DFT results

- RbBr [Pm-3m]: LDA volume per atom 31 Å3/atom; vs measured: RbBr (Fm-3m): volume = 40.65 Å³/atom (diffraction)
- Ta6CN2 [P312]: BLYP volume per atom 14 Å3/atom
- PtCu5 [Cmmm], ε_[001] = -1%, uniaxial: PBEsol volume per atom 12 Å3/atom
- Rb2MgNiF6 [R-3m]: PBE+U volume per atom 15 Å3/atom
- ZrTiSn2S8 [C2/m], (001)-plane biaxial strain: -1.2%: PET-OMAD-S (machine-learned potential) volume per atom 22 Å3/atom
- KFeF3 (potassium iron(II) fluoride) [P4/mmm], P = 1.5 GPa: PBEsol volume per atom 13 Å3/atom; vs measured: KFeF3 (Pm-3m) at ambient pressure: volume = 13.98 Å³/atom (diffraction)
- delafossite CuInO2 [R-3m], +0.5% biaxial strain in the (10-10) plane: PBEsol volume per atom 14 Å3/atom; vs measured: unstrained CuInO2 (R-3m): volume = 13.60 Å³/atom (diffraction)
- InGaAl2P4 [P-4m2]: MACE-MPA-0+D3(BJ) (machine-learned potential) volume per atom 22 Å3/atom
- IrRh [Pmmm]: RPBE volume per atom 14 Å3/atom
- HfZr2Nb2N5 [Immm], (001)-plane biaxial strain: +3%: PET-OMat-S (machine-learned potential) volume per atom 12 Å3/atom
- ordered NbAs0.5P0.5 [Cm], ε_[100] = +1%, uniaxial: PBE volume per atom 17 Å3/atom
- Hg2STe [R3m]: PBE volume per atom 32 Å3/atom
- ZnGeNAs [P3m1], P = 5 GPa: PBE+D3 volume per atom 16 Å3/atom
- Ga4Al4N5P3 [Pm], -1.5% uniaxial strain along [001]: PBE volume per atom 14 Å3/atom
- Co2NiSi6 [P-3m1]: r2SCAN volume per atom 13 Å3/atom
- LaIr3Ge2 [P6/mmm], ε_[1-100] = +3%, uniaxial: PBE volume per atom 18 Å3/atom
- AlVC2 [R3m]: revPBE volume per atom 12 Å3/atom
- Ga3Al2P2Sb3 [Cm]: PBEsol volume per atom 25 Å3/atom
- PtSn4-type IrSn4, (001)-plane biaxial strain: +1.5%: r2SCAN volume per atom 24 Å3/atom; vs measured: unstrained IrSn4 (I41/acd): volume = 22.66 Å³/atom (diffraction)
- Ag [Fm-3m]: CHGNet 0.3.0 (machine-learned potential) volume per atom 18 Å3/atom; vs measured: volume = 17.06 Å³/atom (diffraction)
- L10 AuAg [P4/mmm]: EAM (force field) volume per atom 17 Å3/atom
- Sr2HfSiO6 [Fm-3m]: r²SCAN+D3(BJ)-ATM volume per atom 12 Å3/atom
- klockmannite copper(II) selenide [P63/mmc]: vdW-DF-cx volume per atom 21 Å3/atom; vs measured: volume = 19.31 Å³/atom (diffraction)
- Ga4B2N3P3 [P3m1]: LDA volume per atom 13 Å3/atom
- Li13Ge5 [P-3m1]: r2SCAN volume per atom 15 Å3/atom
- MoSSe [P-6m2], +1% uniaxial strain along [11-20]: GFN1-xTB (tight binding) (remark: doubtful: it relaxed to a cell whose proportions differ from the given one's by over 8%) volume per atom 19 Å3/atom
- ZnSiO3 [Cm], -1% uniaxial strain along [001]: rigid-ion Morse (force field) volume per atom 10 Å3/atom; vs measured: unstrained ZnSiO3 (C2/c): volume = 11.05 Å³/atom (diffraction)
- WC-type niobium nitride [P-6m2], (0001)-plane biaxial strain: -0.5%: PBE volume per atom 11 Å3/atom; vs measured: unstrained NbN (P-6m2): volume = 10.44 Å³/atom (diffraction)
- ScPS4 (scandium thiophosphate) [I-4]: PBEsol volume per atom 22 Å3/atom
- CdAgPO4 [Cmcm]: PBE volume per atom 13 Å3/atom
- ordered Al0.75Ga0.25P [P-43m], (111)-plane biaxial strain: +1.6%: PBE volume per atom 21 Å3/atom
- hcp rhodium, P = 1.5 GPa: rSCAN volume per atom 14 Å3/atom; vs measured: Rh (Fm-3m) at ambient pressure: volume = 13.75 Å³/atom (diffraction)